| crystal | symmetry | theory | remark | result | experiment |
|---|---|---|---|---|---|
| Rb2NdBiS4 | P2/m | r²SCAN+rVV10 | 4f levels left out | E_hull 0.0 meV per atom; ρ 4.72 g/cm3 | - |
| CaPd₄Sn₂ | I4/mcm | DFT-r2SCAN | - | calculated E_gap with SO coupling 0.00 eV | - |
| ZnGa₁₅ | P-6m2 | DFT-r2SCAN | - | average atomic basin volume of zinc from Bader analysis 15.8 Å^3; average atomic basin volume of gallium from Bader analysis 18.7 Å^3 | - |
| TbZnSn₂ | P4/nmm | DFT-r2SCAN | - | maximum ρλ over the transport axes 24.5 ×10⁻¹⁶ Ω m² | - |
| Sr3PtO6 | R-3 | DFT-r2SCAN | - | Sr 4d partial density of states at the Fermi level per eV per Sr atom 0.13; Pt 5d partial density of states at the Fermi level per eV per Pt atom 2.10; O 2p partial density of states at the Fermi level per eV per O atom 0.57 | - |
| NaMnBrF₂ | P2₁/m | r²SCAN+U | - | E_hull 55 meV per atom; ρ 3.64 g/cm3 | - |
| magnesium aluminium oxide | P3m1 | r²SCAN + spin-orbit coupling | - | Eg (r2SCAN+SOC) 5.67 eV | - |
| Fe₃Pd₆Cu₂ | C2/m | DFT-r2SCAN | - | Cu local moment 0.06 μ_B | - |
| tellurium | R-3m | DFT-HSE06 | - | calculated E_gap 0.46 eV | Te (P3121): band gap = 0.34 eV (at 10 K, by optical absorption, on a single crystal) |
| Ni₂RhZn₂ | C2/m | DFT-r2SCAN | - | Im ε_inter at ħω = 3 eV 11; Im ε_inter at ħω = 5 eV 8.0 | - |
| Li2PbPuCl8 | P-1 | DFT-HSE06 | - | calculated direct band gap 1.92 eV | - |
| EuRhIn₂ | Cmcm | DFT-r2SCAN | - | shear modulus 25.7 GPa; modulus of elasticity 68.7 GPa; Poisson ratio (ν) 0.34; ρ 8.80 g/cm3; inverse volume compressibility 68.9 GPa; universal anisotropy index A^U 2.9 | - |
| KAu(NO₃)₄ | P2₁/c | DFT-r2SCAN | - | density-of-states mass of conduction electrons 31 mₑ; effective density of states at the conduction band edge at 300 K 4.4e+21 cm⁻³; energy offset of the second conduction band from the first 0.00 eV; valence-band hole effective mass 42 mₑ; density-of-states mass md* for holes 15 mₑ; effective DOS Nv (T = 300 K) 1.5e+21 cm⁻³ | - |
| Ni₂RuPd | P4/mmm | DFT-r2SCAN | - | n(Ni 3d) per atom summed over filled states 8.8; mean energy of the filled nickel 3d states measured from the Fermi level -1.93 eV; n(Ru 4d) per atom summed over filled states 7.2; mean energy of the filled ruthenium 4d states measured from the Fermi level -3.39 eV; n(Pd 4d) per atom summed over filled states 9.3; mean energy of the filled palladium 4d states measured from the Fermi level -3.28 eV | - |
| PrTbO₂Br₂ | P4mm | DFT-HSE06 | 4f levels left out | calculated direct band gap 5.45 eV | - |
| Ca3CeTh2As6 | C2/m | r²SCAN+rVV10 | - | principal EFG component Vzz at the Th site 7.43 ×10²¹ V/m²; electric field gradient asymmetry η at the thorium nucleus 0.02; modulus of the thorium nuclear quadrupole coupling e²Qq/h 559 MHz; position of the highest-frequency peak in the thorium NQR spectrum 168 MHz | - |